AM05 run on rock-salt ZnO, NaCl-type starting structure finished: volume = 9.8 A^3/atom; vs experimental value: ZnO (P63mc): volume 11.90 Å³/atom (293 K, diffraction)